DFT results

fcc Ba / DFT-r2SCAN / cell volume per atom: 67.1 A^3/atom [measured: Ba (Im-3m): volume = 62.50 Å³/atom (5 K, diffraction)]
Tl2HgSnSe4 (I-42m) / r²SCAN+rVV10 / cell volume per atom: 27.9 A^3/atom
monoclinic FeRb3O3 (#12) / DFT-r2SCAN / cell volume per atom: 20.0 A^3/atom
fluorite-type ScH2 / DFT-r2SCAN / cell volume per atom: 9.0 A^3/atom [measured: volume = 9.12 Å³/atom (diffraction)]
rhombohedral Ta2Hf2C3 (#166) / DFT-r2SCAN / cell volume per atom: 13.1 A^3/atom
orthorhombic TiMnSr3O7 (#63) / DFT-r2SCAN / cell volume per atom: 12.4 A^3/atom
orthorhombic CdDyCsSe3 (#63) / r²SCAN+rVV10 / cell volume per atom: 31.0 A^3/atom [measured: volume = 31.00 Å³/atom (153 K, diffraction)]
tetragonal Pd2SrP2 (#123) / DFT-r2SCAN / cell volume per atom: 17.9 A^3/atom [measured: Pd2SrP2 (I4/mmm): volume = 17.48 Å³/atom (diffraction)]
Sc3IrO (Cmcm) / DFT-r2SCAN / cell volume per atom: 16.1 A^3/atom
arsenopyrite-type RuSbTe (P21/c) / r²SCAN+rVV10 / cell volume per atom: 22.1 A^3/atom
B2 FeCo (Pm-3m) / DFT-PBEsol / cell volume per atom: 11.0 A^3/atom [measured: volume = 11.66 Å³/atom (diffraction)]
orthorhombic TcLa2N3 (#71) / DFT-r2SCAN / cell volume per atom: 15.6 A^3/atom
ilmenite-type MnGeO3 (R-3) / DFT-HSE06 / cell volume per atom: 10.4 A^3/atom [measured: MnGeO3 (Pbca): volume = 12.07 Å³/atom (diffraction)]
hexagonal Ni20Zr6P13 (#174) / DFT-r2SCAN / cell volume per atom: 12.4 A^3/atom [measured: volume = 12.54 Å³/atom (diffraction)]
trigonal Mg2PbF6 (#162) / DFT-r2SCAN / cell volume per atom: 13.9 A^3/atom
orthorhombic Cd5Au2Ca (#71) / DFT-PBEsol / cell volume per atom: 21.5 A^3/atom